DFT results

As2 Ba3 O1 Zn1 (P4/mmm), at a pressure of 0.5 GPa / HSE06 hybrid DFT / calculated band gap E<sub>g</sub> 1.06 eV
Co3 Ir1 Ni2 (P2/m) / MS1 / calculated band gap E<sub>g</sub> 0.00 eV
Pt1 Rh1 Ti1 Zn1 (I-4m2) / DFT (PBEsol) / ΔE<sub>f</sub> -0.76 eV/atom
B2 Ga1 In1 P4 (C2), atomic ordering with Amm2 symmetry / DFT (PBEsol) / volume 16.5 Å³ per atom
Hg1 S1 (P4<sub>2</sub>/mnm) / DFT (PBEsol) / ΔE<sub>f</sub> -0.15 eV/atom; vs experimental value: Hg1 S1 (α (cinnabar), P3121): formation enthalpy = -58.2 kJ/mol (298 K)
Al2 C6 Cl10 N2 S4 (P-1) / DFT-LDA / calculated band gap E<sub>g</sub> 0.75 eV
Ba2SrCdTe4 (Cmmm) / PET-OMat-S (machine-learned potential) / total energy with respect to the P2/m-ordered phase 39.01 meV atom⁻¹
Co2 Fe1 Si1 (P4<sub>2</sub>/mmc) / DFT-LDA / density of states within about 0.4 eV of the Fermi energy 0.890 states/eV per atom / spin polarization near the Fermi level -49.74 % / largest on-site spin moment 2.655 μB; vs experimental value: Co2 Fe1 Si1 (L2_1 full Heusler, Fm-3m): ordered moment = 2.6 μB (for Fe, 300 K, XMCD at L2)
Hg2 S1 Te1 (P1), +1.2% axial strain in the [100] direction / GW (G0W0 from r2SCAN) / calculated band gap E<sub>g</sub> 1.35 eV
Fe2CoNiGe8 (Immm), +1.6% biaxial strain in the (010) plane / AM05 / density of states within about 0.4 eV of the Fermi energy 0.407 states/eV per atom / spin polarization near the Fermi level 18.15 % / largest on-site spin moment 0.665 μB
Ni3 Pd8 Pt1 (P1), +1.6% strain along the [100] axis, no transverse cell relaxation / HSE06 hybrid DFT / net spin moment 0.53 μB per atom
Cs1 I4 Mg1 Rb1 (Cmcm) / HSE06 hybrid DFT / ΔE<sub>f</sub> -1.51 eV/atom
Al1 As2 In5 P4 (P3m1), ε<sub>biax</sub> = +2% in the (11-20) plane / HSE06 hybrid DFT / lattice constant a 4.219 Å / cell parameter along the c axis 20.87 Å / D<sub>calc</sub> 4.592 g/cm^3 / ⟨d<sub>NN</sub>⟩ 2.544 Å / shortest In–neighbor distance in the first coordination shell 2.567 Å / longest center-to-vertex distance in the In coordination polyhedron 2.670 Å
Al1 In6 N7 (I4/mmm) / r2SCAN meta-GGA / calculated minimum direct band gap 1.095 eV
Ag2 S8 Sn1 Y2 Zr1 (C2/m) / DFT (PBEsol) / calculated band gap E<sub>g</sub> 0.00 eV
Cd1 Pb3 Se4 (Amm2), at a pressure of 2 GPa / rev-vdW-DF2 / calculated minimum direct band gap 0.638 eV
Na2 O4 U1 (Cmmm) / GAM (remark: without LO-TO splitting) / top zone-centre optical mode 668 cm⁻¹
SnVMoS6 (P3m1) / WC / net spin moment 0.12 μB per atom
In1 Nb3 Ru4 (R-3m) / r2SCAN meta-GGA / elastic constant C<sub>33</sub> 344.0 GPa / elastic constant C<sub>44</sub> 22.64 GPa / isotropic Poisson ratio (VRH) 0.423 / longitudinal acoustic velocity (polycrystalline average) 5.129 km s⁻¹ / transverse acoustic velocity v<sub>T</sub> in polycrystalline form 1.878 km s⁻¹ / elastic-constant Debye temperature T<sub>D</sub> 252.6 K
Ba1 Se4 Sr1 Tl4 (P2/m) / DFT-LDA / calculated band gap E<sub>g</sub> 1.21 eV
N1 Ni3 (P6<sub>3</sub>22), +1% axial strain in the [1-100] direction / PET-OMat-S (machine-learned potential) / volume 9.9 Å³ per atom
orthorhombic InS / DFT (PBEsol) / K<sub>0</sub> 33 GPa
Ag1 Al1 Mg1 Se3 (Cm), -3% axial strain in the [010] direction / HSE06 hybrid DFT / volume 25.0 Å³ per atom
Ga5B3N7P (P3m1) / rev-vdW-DF2 / density of states within about 0.4 eV of the Fermi energy 0.110 states/eV per atom